DFT results

At the PET-MAD-S 1.6 (machine-learned potential) level, Pt₃IrSi₄ (Pm, monoclinic) (-1.2% biaxial strain parallel to (010)) shows a volume per atom of 14.7 Å^3/atom. At the PET-OMAD-S (machine-learned potential) level, Sn8STe7 (Pmmm) (-3% biaxial strain in the (100) plane) shows a ΔE vs. the undeformed cell of 14.73 meV per atom and an average in-plane stress (tensile positive) of -2.654 GPa. According to PET-OMAD-S+D3(BJ) (machine-learned potential), ordered Mg₀.₂₅Cd₀.₂₅Zn₀.₅S (Pm, monoclinic) has a polycrystalline shear modulus in the Voigt-Reuss-Hill approximation of 22.58 GPa, an E_VRH of 61.14 GPa, a Poisson's ratio (Voigt–Reuss–Hill average) of 0.354, a polycrystalline longitudinal sound velocity of 5.023 km s⁻¹, a polycrystalline shear wave velocity of 2.387 km s⁻¹ and a Debye temperature from elastic wave velocities of 291.0 K. According to HSE06@PBE, PbSiCl₆ (P312, trigonal) has a calculated bandgap of 4.49 eV. According to MACE-MPA-0 (machine-learned potential), WGeO₄ (F4̄3m, cubic) (at a pressure of 1.5 GPa) has a volume per atom of 31.2 Å^3/atom. According to HSEsol, rutile SnO2 (P42/mnm) has a calculated bandgap of 2.25 eV. In experiments on SnO2 (P42/mnm), the band gap is 3.6 eV (tetragonal). According to GGA-PBE, Li4NCl (R-3m) (-3% biaxial strain in the (0001) plane, other dimensions held) has a ΔE vs. the undeformed cell of 8.901 meV per atom and an average in-plane stress (tensile positive) of -3.978 GPa. At the MACE-MPA-0 (machine-learned potential) level, CdMn₅Te (P4/mmm, tetragonal) shows a volume per atom of 16.8 Å^3/atom. At the GGA-PBE level, CsCl-type RhIn (Pm3̄m, cubic) shows a DOS near EF (about ±0.2 eV) of 0.589 states/eV per atom and a ⟨vF⟩ of 3.942 10⁵ m/s. At the DFT-LDA level, 4H-ZnS (+0.8% biaxial strain parallel to (0001)) shows a volume per atom of 18.9 Å^3/atom. In experiments on unstrained ZnS (4-layer polytype, P63mc), the volume is 19.81 Å³/atom (diffraction). According to r²SCAN, InSc₂N₃ (P3̄m1, trigonal) (+2% biaxial strain parallel to (101̄0)) (remark: without LO-TO splitting) has an ω_max(Γ) of 631 1/cm. At the MACE-MPA-0+D3(BJ) (machine-learned potential) level, vacancy-ordered double perovskite PtCs₂I₆ shows a polycrystalline longitudinal sound velocity of 1.885 km s⁻¹, a polycrystalline shear wave velocity of 1.036 km s⁻¹ and a Debye temperature from elastic wave velocities of 99.21 K. At the GGA-PBE level, NbNa₃O₈ (I4̄2m, tetragonal) (+1% biaxial strain parallel to (001)) shows a ΔE vs. the undeformed cell of 0.815 meV per atom and an average in-plane stress (tensile positive) of 1.125 GPa. At the AM05 level, MoRu₂Ge₂Si₄ (Cm, monoclinic) shows a DOS near EF (about ±0.2 eV) of 0.365 states/eV per atom. According to HSE03, a sheet of WTeSe (+0.75% biaxial strain in its plane) has a VBM depth below vacuum of 5.06 eV. According to r2SCAN+rVV10, layered perovskite Sr2RuO4 (I4/mmm) (-2.25% biaxial strain in the (001) plane) has a DOS near EF (about ±0.2 eV) of 0.411 states/eV per atom, a ΔE vs. the undeformed cell of 17.93 meV per atom and an average in-plane stress (tensile positive) of -9.681 GPa. At the PET-OMAD-S (machine-learned potential) level, ordered ScGa₀.₅Al₀.₅ (Cmmm, orthorhombic) (+2.4% biaxial strain parallel to (100)) shows a volume per atom of 19.0 Å^3/atom. At the GGA-PBEsol level, CuK₅Sb₂ (R3̄m, rhombohedral) (+1.2% biaxial strain parallel to (0001)) (remark: doubtful) shows a directionally averaged hole effective mass (harmonic mean) of 1.024 m0. According to r²SCAN, a 2D sheet of AlOCl has an average two-dimensional elastic modulus E2D of 168.6 N/m. According to MS2, Co2NBr (P3m1) has a net magnetic moment μ of 1.23 μB/atom. According to SevenNet-l3i5 (machine-learned potential), Pb2SrInO6 (Fm-3m) (remark: without LO-TO splitting) has an ω_max(Γ) of 624 1/cm. According to GGA-PBEsol, ordered Zn₀.₅Cd₀.₅S (P4/mmm, tetragonal) has a calculated bandgap of 0.00 eV. According to GGA-PBE, ordered Al₀.₆In₀.₄P₀.₆Sb₀.₄ (Cm, monoclinic) (remark: doubtful) has a directionally averaged hole effective mass (harmonic mean) of 0.168 m0. According to DFT-LDA, ScGe₂SbTe₅ (P3m1, trigonal) (+1% biaxial strain parallel to (101̄0)) (remark: doubtful: the k-points may have missed a band edge, or a crossing of bands) has an electron band mass of 0.16 m0. According to GGA-PBE, cubic PbBaO₃ (Pm3̄m, cubic) has a mass density of 7.955 g/cm^3, a mean nearest-neighbour (NN) spacing of 2.352 Å, a unit-cell parameter a of 4.343 Å and an average distance from the Pb site to its 6 nearest neighbors of 2.172 Å. In experiments on it, the density is 8.3 g/cm³ (perovskite) and a = 4.273 Å (cubic perovskite). According to PET-MAD-S 1.6+D3(BJ) (machine-learned potential), Y₂Ba₃S₆ (I4/mmm, tetragonal) (remark: doubtful: the cell is unstable against strain in DFT) has a bulk modulus K of 48 GPa. At the GGA-PBE level, VO (I4/mmm, tetragonal) (at a pressure of 8 GPa) shows a ΔV/V0 of -3.977 %. According to HSE, GeC (P6₃/mmc, hexagonal) has a calculated minimum direct band gap of 1.961 eV. According to WC, ordered In₀.₅Sc₀.₅N (P3m1, trigonal) has a minimum optical phonon frequency ω_min at the Γ point (imaginary modes negative) of 121.8 1/cm. According to PET-OMAD-S (machine-learned potential), Cd₃SSe₂ (Immm, orthorhombic) has a volume per atom of 21.5 Å^3/atom. At the SevenNet-l3i5 (machine-learned potential) level, Pt₃ZrSi₄ (Pm, monoclinic) (-1.5% biaxial strain parallel to (001)) shows a volume per atom of 16.2 Å^3/atom. According to PBE+D3(BJ), ordered Si₀.₅Ge₀.₅NF (Cmmm, orthorhombic) (at a pressure of 4.5 GPa) has a ΔV/V0 of -4.414 %.